DFT results

Compound; Space group; Case; measured; Method; Remark; Result
Hf3Ge3N8; R3; -; -; DFT-PBE; doubtful: it includes the strain energy of another functional's geometry; formation energy -0.6 eV per atom
Ti5SiN8; I-4; +1% uniaxial strain along [100]; -; DFT-PBE; -; conduction-band effective mass 1.30 m₀
WTaO4; P-421m; +1.5% uniaxial strain along [100]; -; DFT-r2SCAN; -; "N(E) within ~0.4 eV of EF 0.340 states/eV per atom; energy relative to the unstrained structure 1.431 meV per atom; uniaxial stress (tension positive) 2.741 GPa"
SrLa3Ni2O8; Amm2; -; -; DFT-r2SCAN; -; largest local magnetic moment (spin contribution) 1.470 μ_B
SnPdCuAg; F-43m; -; -; DFT (LDA); -; "N(E) within ~0.2 eV of EF 0.326 states/eV per atom; ⟨vF⟩ 10.19 10⁵ m/s"
Sn; R-3m; -; -; DFT-PBE; doubtful; ⟨vF⟩ 13.57 10⁵ m/s
NiCo2Ir; P3m1; +0.5% uniaxial strain along [1-100]; -; DFT-PBE; -; "a-axis lattice constant 2.625 angstrom; lattice parameter c 16.35 angstrom; mass per unit volume 12.60 g cm⁻³; average nearest-neighbor distance 2.497 angstrom; d_min(Ir–first shell) 2.602 angstrom; maximum distance from Ir to its first-shell neighbors 2.628 angstrom"
VGaPb2O6; P4/mmm; at 8 GPa; -; DFT-PBE; -; ΔV/V -4.469 %
Zn2Cd2Se3Te; Cm; -3% biaxial strain in the (001) plane; -; DFT-PBEsol; -; V/N 26 Å^3/atom
Zr3SnS8; -; sheet; -; HSEsol; -; theoretical Eg 0.8 eV
luberoite (Pt5Se4); -; -3% biaxial strain in the (001) plane; unstrained Pt5Se4 (P21/c): volume 18.35 Å³/atom (diffraction); DFT-r2SCAN; -; V/N 18 Å^3/atom
ZrSiO4; F-43m; -; ZrSiO4 (phase not stated): density 4.7 g/cm³; DFT-r2SCAN; -; "mass per unit volume 2.172 g cm⁻³; average nearest-neighbor distance 1.676 angstrom; a-axis lattice constant 8.246 angstrom; mean distance between the zirconium site and the 4 closest atoms 1.949 angstrom"